At the PBEsol level, trigonal ordered Ga<sub>0.5</sub>Al<sub>0.5</sub>N (P3m1, No. 156) ((0001) biaxial strain, ε = +2%) shows a volume of 11.2 Å³ per atom.
According to SCAN, rhombohedral ordered W<sub>0.5</sub>Mo<sub>0.5</sub> (R-3m, No. 166) has a formation energy of 0.41 eV per atom.
According to PBEsol, monoclinic Y<sub>2</sub>GaVO<sub>7</sub> (Cm, No. 8) (under uniaxial strain of -1.5% in the [010] direction) has an energy relative to the unstrained cell of 0.743 meV/atom and a uniaxial stress, positive in tension of -0.980 GPa.
At the PBEsol level, Ga3Al2InSb6 (Cm) (-0.8% uniaxial strain along [100]) shows a volume of 23.4 Å³ per atom.
At the PBEsol level, tetragonal ordered Sn<sub>0.25</sub>Si<sub>0.75</sub>O<sub>2</sub> (P-4m2, No. 115) shows a lowest optical phonon at the zone centre (negative if imaginary) of -131.3 cm⁻¹.
According to PBE, cubic PdSi (P2<sub>1</sub>3, No. 198) has a density of states within about 0.2 eV of the Fermi level of 0.331 states/eV per atom, a shear modulus (Hill average) of 24.21 GPa, a Young's modulus (Hill average) of 68.91 GPa, an elastic constant C11 of 167.1 GPa, an elastic constant C12 of 140.2 GPa and an elastic constant C44 of 35.89 GPa.
According to PBE, hexagonal CaHgGeSe<sub>3</sub> (P-6, No. 174) has an elastic constant C44 of 3.08 GPa.
At the PBE level, MgAlCH (P4/mmm) shows a volume of 10.1 Å³ per atom.
According to PBE, B1 ScN ((001)-plane biaxial strain: -2.25%, cell clamped out of plane) (remark: without LO-TO splitting) has a highest zone-center phonon of 359 cm⁻¹. In the lab, ScN (Fm-3m) shows a highest zone-centre phonon of 340.7 cm⁻¹ (film, spectroscopic ellipsometry).
According to MACE-MPA-0 (machine-learned potential), inverse perovskite Ti<sub>3</sub>AlN has a formation energy of -1.03 eV per atom.
At the r²SCAN level, orthorhombic TaVWN<sub>3</sub> (Amm2, No. 38) shows a lattice constant a of 2.808 Å, a lattice constant b of 2.863 Å, a lattice constant c of 14.80 Å, a density of 12.78 g/cm³, a mean distance to the nearest neighbour of 2.151 Å and a shortest distance from Ta to its first shell of neighbours of 2.158 Å.
According to PBEsol, TaNbAsP (Cm) (+0.75% uniaxial strain along [010]) has a volume of 16.3 Å³ per atom.
At the PBEsol level, FePdNiPt (P4/mmm) (-2.4% biaxial strain in the (001) plane) shows a calculated band gap of 0.00 eV.
At the PBEsol level, tetragonal Ca<sub>2</sub>TiSnO<sub>6</sub> (I4/m, No. 87) (remark: doubtful) shows a hole mass (harmonic mean over directions) of 2.133 m_e.
According to PBEsol, orthorhombic ordered TaAs<sub>0.5</sub>P<sub>0.5</sub> (Imm2, No. 44) ((100) biaxial strain, ε = -0.8%) has a volume of 16.1 Å³ per atom.
According to PBEsol, alpha-CuInSe<sub>2</sub> ((001) biaxial strain, ε = -0.5%) has a lattice constant a of 5.738 Å, a lattice constant c of 11.69 Å, a density of 5.805 g/cm³, a mean distance to the nearest neighbour of 2.449 Å, a shortest distance from Cu to its first shell of neighbours of 2.393 Å and a longest distance from Cu to its first shell of neighbours of 2.393 Å. In the lab, unstrained CuInSe2 (I-42d) shows a density of 5.75 g/cm³. In the lab, unstrained CuInSe2 (chalcopyrite, I-42d) shows a = 5.784, c = 11.614 Å (300 K, slightly In-rich, X-ray powder diffraction).
At the MACE-MPA-0 (machine-learned potential) level, wurtzite BP (P6<sub>3</sub>mc, No. 186) (under uniaxial strain of -1.5% in the [11-20] direction) (remark: without LO-TO splitting) shows a highest zone-center phonon of 514 cm⁻¹. Experiment gives unstrained BP (zinc blende, F-43m) a highest zone-centre phonon of 794 cm⁻¹ (300 K, Raman scattering).
At the PBE level, monoclinic ScIn<sub>2</sub>AlO<sub>6</sub> (Cm, No. 8) (under uniaxial strain of -1% in the [100] direction) shows an electron effective mass of 0.31 electron masses.
According to PBE+D3(BJ), trigonal InGa<sub>3</sub>TeSe<sub>3</sub> (P3m1, No. 156) ((0001)-plane biaxial strain: +1.5%, cell clamped out of plane) (remark: without LO-TO splitting) has a highest zone-center phonon of 289 cm⁻¹.
According to GFN1-xTB (tight binding), fcc Cu has a shear modulus (Hill average) of 17.89 GPa, a Young's modulus (Hill average) of 49.58 GPa, an elastic constant C11 of 86.84 GPa, an elastic constant C12 of 64.77 GPa, an elastic constant C44 of 24.74 GPa and a Poisson's ratio (Hill average) of 0.385. Experimentally, it has a shear modulus of 48 GPa (polycrystal, 293 K), a Young's modulus of 123 GPa (approximate), a C11 of 170 GPa (fcc, single crystal, 298 K), a C12 of 122 GPa (cubic, single crystal, 298 K, adiabatic), a C44 of 75.7 GPa (single crystal, 298 K) and a Poisson's ratio of 0.35 (fcc).
At the PW91 level, WGe2 (I4/mmm) (at 3 GPa) shows a density of states within about 0.2 eV of the Fermi level of 0.294 states/eV per atom and a mean Fermi velocity of 4.573 10⁵ m/s.
According to revTPSS, HfGeO4 (P-4m2) has an electron effective mass of 0.25 electron masses.
According to PET-OMAD-S (machine-learned potential), orthorhombic ordered W<sub>0.5</sub>Mo<sub>0.5</sub>O<sub>3</sub> (Imma, No. 74) ((100) biaxial strain, ε = +0.5%) has a volume of 14.1 Å³ per atom.
At the r²SCAN level, rhombohedral SnGeSeTe (R3m, No. 160) (+1.12% shear, axes [0001] and [1-100]) shows a calculated smallest direct gap of 0.500 eV.